Q: What does DFT (PBEsol) give for ZrTiSi2Se2 (space group P4mm)?
A: The lowest optical-branch frequency at the BZ center (negative for an imaginary mode) is 126.5 cm-1.

Task: estimate the EAM (force field) result for monoclinic AlCuTi2 (space group P21/m) (remark: doubtful: it relaxed to a cell whose proportions differ from the given one's by over 8%; without LO-TO splitting).
Answer: maximum zone-center phonon frequency (no LO-TO splitting) 298 cm-1

Task: estimate the r2SCAN+SOC result for hexagonal FeO (space group P63/mmc).
Answer: average DOS within approximately ±0.2 eV of the Fermi level 0.456 states/eV per atom, maximum local spin moment 3.663 μ_B and max. abs. orbital moment on a single atom 0.054 μ_B
Experiment gives FeO (Fm-3m) an ordered moment of 4.03 μB (for Fe, for the composition Fe₀.₉₉O, at 8 K, by neutron diffraction, on a powder).

Q: What does DFT (PBEsol) give for antifluorite Rb2O (under an applied pressure of 0.5 GPa)?
A: The volume per atom is 24.5 Å3/atom.
Measurements on Rb2O (Fm-3m) at ambient pressure find a volume of 25.52 Å³/atom (diffraction).

Q: What does PET-OMat-S (machine-learned potential) give for Sc5Ag4Cd (space group P4/mmm)?
A: The volume per atom is 20.7 Å3/atom.

Task: estimate the r2SCAN meta-GGA result for orthorhombic TaPbNO2 (space group Imma).
Answer: theoretical bandgap 1.22 eV

Q: What does DFT (PBEsol) give for trigonal Co2ScBa3O9 (space group P-3m1) (remark: doubtful)?
A: The volume per atom is 12.2 Å3/atom.

Task: estimate the rev-vdW-DF2 result for monoclinic AsSe2 (space group C2) (remark: doubtful: it relaxed to a cell whose proportions differ from the given one's by over 8%).
Answer: theoretical direct band gap 0.586 eV

Q: What does r2SCAN meta-GGA give for Hf2TiVO8 (space group Pmm2) (at 1.5 GPa)?
A: The lattice parameter along the a axis is 3.827 Å, the b-axis lattice constant is 3.896 Å, the lattice parameter c is 9.971 Å, the mass per unit volume is 6.520 g/cc, the ⟨dNN⟩ is 1.960 Å and the shortest Hf–X distance (X in the first shell) is 1.991 Å.

Q: What does MACE-MPA-0 (machine-learned potential) give for tetragonal Pd3CoHf8 (space group P4/mmm)?
A: The volume per atom is 19.1 Å3/atom.

Q: What does PET-OMat-S (machine-learned potential) give for orthorhombic NiIr6Co2 (space group Fmmm)?
A: The formation energy per atom is 0.03 eV/atom.

Task: estimate the vdW-DF result for W3MoO12 (space group Pmmm).
Answer: theoretical direct band gap 0.294 eV